Within r²SCAN+rVV10, ordered PdSnSe<sub>2.5</sub>S<sub>0.5</sub> in Cm is found to have a cell volume per atom of 26.0 A^3/atom. Within MS1, tetragonal zircon BiVO<sub>4</sub> is found to have a cell volume per atom of 14.6 A^3/atom. In the lab, BiVO4 (I41/amd) shows a volume of 14.63 Å³/atom (diffraction). Within SevenNet-0 (machine-learned potential), HfMoZn4 in F-43m is found to have a cell volume per atom of 15.1 A^3/atom. MgInAlSe<sub>4</sub> in I-4 was studied in r²SCAN+D4, where its cell volume per atom equals 27.0 A^3/atom. CuSnBi in P6<sub>3</sub>mc was studied in PET-MAD-S 1.6 (machine-learned potential), where its cell volume per atom equals 24.4 A^3/atom. Cd<sub>2</sub>HgSe<sub>2</sub>S in Cm was studied in PET-OMAD-S (machine-learned potential), where its cell volume per atom equals 27.2 A^3/atom. Within rigid-ion Morse (force field), TiGeO<sub>4</sub> in P2<sub>1</sub>2<sub>1</sub>2 is found to have a cell volume per atom of 9.9 A^3/atom. Pb<sub>2</sub>AlNbO<sub>6</sub> in Pmm2 was studied in HSE06 hybrid DFT, where its cell volume per atom equals 12.3 A^3/atom. HfSeTe in P3m1 was studied in BEEF-vdW, where its cell volume per atom equals 30.0 A^3/atom. Within r²SCAN+SOC, W<sub>2</sub>CuRh in Pmm2 is found to have a cell volume per atom of 14.2 A^3/atom. CdGeTeO<sub>6</sub> in P312 was studied in BEEF-vdW, where its cell volume per atom equals 12.7 A^3/atom. AlBN<sub>2</sub> in R3m (-1.5% uniaxial strain along [0001]) was studied in PET-OMat-S (machine-learned potential), where its cell volume per atom equals 8.2 A^3/atom.